Simulation summary

## CdZn4S5 (R3m, #160)
DFT-PBEsol results
volume: 20.2 Å³ per atom

## Ti2NbTa2C5 (C2/m), +1.5% biaxial strain in the (100) plane
DFT-PBE results
volume: 11.1 Å³ per atom

## Sc3BPb (Pm-3m)
DFT (r2SCAN) results
volume: 20.4 Å³ per atom
observed: volume = 19.75 Å³/atom (diffraction)

## RbKBrI (P4/mmm), +1.2% biaxial strain in the (001) plane
DFT-PBE results
volume: 46.2 Å³ per atom

## CdHgZnTe3 (P3m1, #156)
Stillinger-Weber (force field) results
volume: 31.9 Å³ per atom

## β-LiAlH4, uniaxial strain ε = +1% along [001]
LAK results
volume: 9.4 Å³ per atom
observed: unstrained LiAlH4 (P21/c): volume = 11.47 Å³/atom (diffraction)

## TiSi2O6 (C2, #5), under biaxial strain of +1.5% in the (001) plane
r2SCAN+D3(BJ) results
volume: 14.2 Å³ per atom

## AlB3N3As (Pmm2, #25)
r2SCAN+D3(BJ) results
volume: 11.9 Å³ per atom

## Zr2Rh (I4/mcm), -2.25% biaxial strain in the (001) plane
PET-OMat-S (machine-learned potential) results
volume: 19.9 Å³ per atom

## Zn2InAl3O8 (Cm), +1% uniaxial strain along [100]
MACE-MPA-0 (machine-learned potential) results
volume: 10.9 Å³ per atom

## IrPt3Si4 (Pm)
PET-OMat-S (machine-learned potential) results
volume: 15.1 Å³ per atom

## ErNi2Ge (Pnma, #62)
DFT-PBE results
volume: 15.7 Å³ per atom

## Pt2MgCoO4 (P2/m, #10)
MACE-MPA-0 (machine-learned potential) results
volume: 11.1 Å³ per atom

## HfTi3Si3Ge (Pm, #6), under biaxial strain of +1.2% in the (010) plane
rSCAN results
volume: 15.8 Å³ per atom

## InGaAsSb (R3m, #160), uniaxial strain ε = -1% along [0001]
PET-OMat-S (machine-learned potential) results
volume: 30.0 Å³ per atom

## CoCu2Al (Immm, #71), under biaxial strain of -0.75% in the (001) plane
DFT-PBEsol results
volume: 11.4 Å³ per atom